First-principles data

As measured, PbTe (Fm-3m) has a shear modulus of 23.1 GPa, a Young's modulus of 54.1 GPa (300 K, ultrasonic pulse-echo), a C11 of 105.3 GPa (single crystal, 300 K), a C12 of 7 GPa (single crystal, 300 K), a C44 of 13.2 GPa (single crystal) and a Poisson's ratio of 0.28 (300 K, ultrasonic pulse-echo). Within PBE, rock-salt PbTe [Fm-3m] is found to have a Voigt–Reuss–Hill shear modulus of 24.05 GPa, a VRH-averaged elastic modulus E of 59.89 GPa, a second-order elastic constant C11 of 105.3 GPa, a second-order elastic constant C12 of 6.08 GPa, a second-order elastic constant C44 of 14.12 GPa and a polycrystalline Poisson's ratio ν (Hill average) of 0.245. Within PET-MAD-S 1.6 (machine-learned potential), Ba4Mg2In2SiGe3 [#42] is found to have a Voigt–Reuss–Hill shear modulus of 28.11 GPa, a VRH-averaged elastic modulus E of 67.68 GPa, a highest phonon frequency at q = 0 for the cell used in the calculation of 341.6 cm^-1 and an energy relative to the composition-weighted average of Ba2MgInGe2 and Ba2MgInSi2 in their Pmm2 forms of 1.191 meV per atom. Cs2IBr [P4/mmm] was studied in PBE+D4, where its Voigt–Reuss–Hill shear modulus equals 4.68 GPa, its VRH-averaged elastic modulus E equals 12.20 GPa, its energy relative to the composition-weighted average of CsI and CsBr in their Fm-3m forms equals 14.15 meV per atom, its polycrystalline Poisson's ratio ν (Hill average) equals 0.304, its isotropic aggregate V_P equals 2.130 km/s and its v_t (polycrystal) equals 1.130 km/s. Within SevenNet-l3i5 (machine-learned potential), Bi5SbAs6 [#8] is found to have a Voigt–Reuss–Hill shear modulus of 9.13 GPa, a VRH-averaged elastic modulus E of 24.53 GPa, a highest phonon frequency at q = 0 for the cell used in the calculation of 197.2 cm^-1 and an energy relative to the composition-weighted average of SbAs and BiAs in their C2/m forms of 0.404 meV per atom. Within PET-OMat-S (machine-learned potential), FeCoB2 [Pmn21] is found to have a Voigt–Reuss–Hill shear modulus of 139.4 GPa and a VRH-averaged elastic modulus E of 358.0 GPa. Cd3Hg3S3TeSe2 [#157] was studied in Stillinger-Weber (force field), where its Voigt–Reuss–Hill shear modulus equals 26.70 GPa, its VRH-averaged elastic modulus E equals 69.03 GPa, its highest phonon frequency at q = 0 for the cell used in the calculation equals 353.1 cm^-1 and its energy relative to the composition-weighted average of CdHgSSe and CdHgSTe in their P3m1 forms equals 0.011 meV per atom. Mo4S5Te3 [#6] was studied in PET-MAD-S 1.6+D3(BJ) (machine-learned potential), where its Voigt–Reuss–Hill shear modulus equals 30.05 GPa, its VRH-averaged elastic modulus E equals 73.73 GPa, its highest phonon frequency at q = 0 for the cell used in the calculation equals 412.6 cm^-1 and its polycrystalline Poisson's ratio ν (Hill average) equals 0.227. KNaSb2O6 [#146] was studied in PBEsol, where its Voigt–Reuss–Hill shear modulus equals 32.28 GPa, its VRH-averaged elastic modulus E equals 81.80 GPa, its highest phonon frequency at q = 0 for the cell used in the calculation equals 650.8 cm^-1, its energy relative to the composition-weighted average of NaSbO3 and KSbO3 in their R-3 forms equals 15.2 meV per atom, its polycrystalline Poisson's ratio ν (Hill average) equals 0.267 and its isotropic aggregate V_P equals 4.710 km/s. Within PET-OMat-S (machine-learned potential), TiSnSe4 [#74] is found to have a Voigt–Reuss–Hill shear modulus of 18.35 GPa, a VRH-averaged elastic modulus E of 46.29 GPa, a polycrystalline Poisson's ratio ν (Hill average) of 0.261, an isotropic aggregate V_P of 3.305 km/s, a v_t (polycrystal) of 1.880 km/s and a Debye temperature from elastic constants of 210.8 K. Li6VBr2Cl6 [#225] was studied in PET-OMat-S (machine-learned potential), where its Voigt–Reuss–Hill shear modulus equals 14.57 GPa, its VRH-averaged elastic modulus E equals 36.31 GPa, its second-order elastic constant C11 equals 39.83 GPa, its second-order elastic constant C12 equals 15.90 GPa, its second-order elastic constant C44 equals 16.61 GPa and its highest phonon frequency at q = 0 for the cell used in the calculation equals 410.2 cm^-1. Measurements on AlCo (Pm-3m) find a Young's modulus of 294 GPa (B2). B2 AlCo was studied in PBE, where its Voigt–Reuss–Hill shear modulus equals 112.5 GPa, its VRH-averaged elastic modulus E equals 279.3 GPa, its second-order elastic constant C11 equals 290.0 GPa, its second-order elastic constant C12 equals 124.5 GPa, its second-order elastic constant C44 equals 138.3 GPa and its polycrystalline Poisson's ratio ν (Hill average) equals 0.241. Within PET-OMAD-S (machine-learned potential), Pd5PtGe3 [#38] is found to have a Voigt–Reuss–Hill shear modulus of 37.31 GPa, a VRH-averaged elastic modulus E of 104.4 GPa, a highest phonon frequency at q = 0 for the cell used in the calculation of 243.7 cm^-1 and an energy relative to the composition-weighted average of Pd2Ge and Pt2Ge in their P-62m forms of -0.031 meV per atom. Within PBE+D3(BJ), Mg3CdO4 [Pm-3m] is found to have a Voigt–Reuss–Hill shear modulus of 94.96 GPa, a VRH-averaged elastic modulus E of 234.1 GPa, an energy relative to the composition-weighted average of CdO and MgO in their Fm-3m forms of 126.4 meV per atom, a polycrystalline Poisson's ratio ν (Hill average) of 0.233, an isotropic aggregate V_P of 7.541 km/s and a v_t (polycrystal) of 4.451 km/s. Within PET-OMat-S+D3(BJ) (machine-learned potential), Bi2Sb4Se3Te6 [#12] is found to have a Voigt–Reuss–Hill shear modulus of 15.82 GPa, a VRH-averaged elastic modulus E of 40.03 GPa and a polycrystalline Poisson's ratio ν (Hill average) of 0.265. Li2BaSrF6 [#123] was studied in SevenNet-0 (machine-learned potential), where its Voigt–Reuss–Hill shear modulus equals 38.73 GPa, its VRH-averaged elastic modulus E equals 97.67 GPa, its second-order elastic constant C11 equals 122.9 GPa, its second-order elastic constant C12 equals 43.22 GPa, its second-order elastic constant C13 equals 39.18 GPa and its second-order elastic constant C33 equals 123.2 GPa. Fe2Pt3Ni [#10] was studied in EAM (force field), where its Voigt–Reuss–Hill shear modulus equals 54.78 GPa, its VRH-averaged elastic modulus E equals 151.3 GPa, its polycrystalline Poisson's ratio ν (Hill average) equals 0.381, its isotropic aggregate V_P equals 4.167 km/s, its v_t (polycrystal) equals 1.827 km/s and its Debye temperature from elastic constants equals 262.9 K.